DFT results

Mg3ZnGe2O8 (R-3m) (lattice parameters set to Mg3ZnSi2O8 values) was studied in HSE06 hybrid DFT, where its calculated smallest valence-to-conduction band gap at the same k-point equals 4.624 eV. AlTaO4 (aluminum tantalate) (P-4m2) was studied in DFT (PBE), where its calculated bandgap energy equals 3.08 eV. CrNbN2 (R-3m) was studied in DFT (PBEsol), where its calculated bandgap energy equals 0.00 eV. FeCoMnNi (Pmmm) was studied in DFT (PBEsol), where its mean atomic volume equals 10.4 Å³ per atom. InNaO (P4/mmm) (+2.4% biaxial strain in the (001) plane, other dimensions held) was studied in PET-OMAD-S (machine-learned potential), where its strain energy per atom equals 5.623 meV per atom and its mean in-plane stress σ∥ (positive = tensile) equals 2.085 GPa. Within DFT (PBE), AlV3O6 (R3) (+1.2% uniaxial deformation along [0001]) is found to have a mean transverse strain ε_trans of -0.380 %. MoVS4 (P-6m2) (-3.6% biaxial strain in the (0001) plane, other dimensions held) was studied in PBE+D3(BJ), where its average nearest-neighbor distance equals 2.342 angstrom, its shortest bond length from S to its first coordination sphere equals 2.310 angstrom and its distance from S to its farthest first-shell neighbor equals 2.374 angstrom. Within DFT-LDA, TiHfSiGe (Pmm2) (lattice parameters set to TiTaSiGe values) is found to have a density of states N(E) averaged over approximately EF ± 0.2 eV of 0.586 states/eV per atom. A sheet of BiSbTe3 was studied in PBE+D3(BJ), where its E_vac − E_VBM equals 5.05 eV. MnPt3 (Pm-3m) (on the lattice of MnNi3) was studied in DFT (PBE), where its average nearest-neighbor distance equals 2.521 angstrom and its avg. NN distance at the Pt site (12 neighbors) equals 2.521 angstrom. ZnGaAlO4 (Imma) (+3% (100) biaxial strain) was studied in PBE0@PBE, where its calculated bandgap energy equals 5.27 eV. Within DFT (PBEsol), Al2ZnSnO6 (P-6m2) (lattice parameters set to Sc2ZnSnO6 values) (remark: doubtful) is found to have a density of states N(E) averaged over approximately EF ± 0.2 eV of 0.070 states/eV per atom. Within DFT (PBE), ordered Sn0.3Ge0.3Si0.4 (Imm2) (+1.5% equibiaxial strain in (001), other strain components zero) is found to have a density of states N(E) averaged over approximately EF ± 0.2 eV of 0.085 states/eV per atom, a strain energy per atom of 4.497 meV per atom and a mean in-plane stress σ∥ (positive = tensile) of 1.898 GPa. Within DFT-LDA, Ca3F2Br4 (I4/mmm) is found to have a harmonic mean of the directional hole effective masses of 1.662 m0. MgCoTi4O8 (F-43m) was studied in DFT (PBEsol), where its D_calc equals 4.521 g/cm^3, its average nearest-neighbor distance equals 1.965 angstrom, its cell parameter a equals 8.395 angstrom and its avg. NN distance at the Co site (4 neighbors) equals 1.922 angstrom. Within r2SCAN+SOC, ThBi2 (P4/nmm) (external pressure of 2 GPa) is found to have a mean atomic volume of 31.3 Å³ per atom. As measured, ThBi2 (P4/nmm) at ambient pressure has a volume of 31.27 Å³/atom (diffraction).